Calculated properties

cubic AlP, (110)-oriented surface, 3.9 Å thin film; hybrid DFT (HSE06); theoretical band gap Eg 3.05 eV; vs experiment: bulk AlP (F-43m): band gap = 2.45 eV (300 K, indirect)
TaNb5W6 (Cm); DFT (LDA); theoretical band gap Eg 0.00 eV
2H-WSSe, free-standing 2D crystal, 3 ML; DFT-PBE; theoretical band gap Eg 0.32 eV; vs experiment: WSSe (P3m1): optical gap = 1.9 eV (film, 1 layer, 0 K, photoluminescence)
Cs2SnI6 double perovskite, (111)-oriented surface, 13.9 Å thin film; PBE0@PBE; theoretical band gap Eg 1.94 eV
SnBiSbTe4 (R3m); rev-vdW-DF2; theoretical band gap Eg 0.23 eV
B1 SrTe; DFT-PBE; theoretical band gap Eg 1.67 eV; vs experiment: smallest direct gap = 3.6 eV (optical spectroscopy)
Hf3SnSe8 (P-3m1); DFT-PBEsol; theoretical band gap Eg 0.00 eV
ordered Ge0.5Si0.5O2 (P-42_1m), (100)-oriented surface, 4.3 Å thin film; HSE06@PBE; theoretical band gap Eg 5.01 eV
rhombohedral Bi2Se3 (R-3m), free-standing 2D crystal, 2 ML; PBEsol+D3(BJ); theoretical band gap Eg 0.49 eV; vs experiment: Bi2Se3 (tetradymite-type layered, R-3m): optical gap = 0.63 eV (few layers, film, 3 layers, optical absorption)
CdZnSeTe (R3m), (11-20) surface, 6.5 Å film; HSE06@PBE; theoretical band gap Eg 2.31 eV
InGaAsSb (P3m1), (11-20)-oriented surface, 4.4 Å thin film; PW91; theoretical band gap Eg 1.51 eV
KCaCO3F (P-6m2), (11-20)-oriented surface, 7.7 Å thin film; DFT-PBE; theoretical band gap Eg 3.80 eV
CaGaGeH (P3m1); HSE06@PBE; theoretical band gap Eg 0.96 eV
MgO, (110) film, about 10 Å thick; DFT (r2SCAN); theoretical band gap Eg 2.69 eV
Ca2NF (R-3m); HSE06@PBE; theoretical band gap Eg 2.99 eV
ScSbSe2Te (R3m), free-standing 2D crystal, 3 ML; HSEsol; theoretical band gap Eg 0.00 eV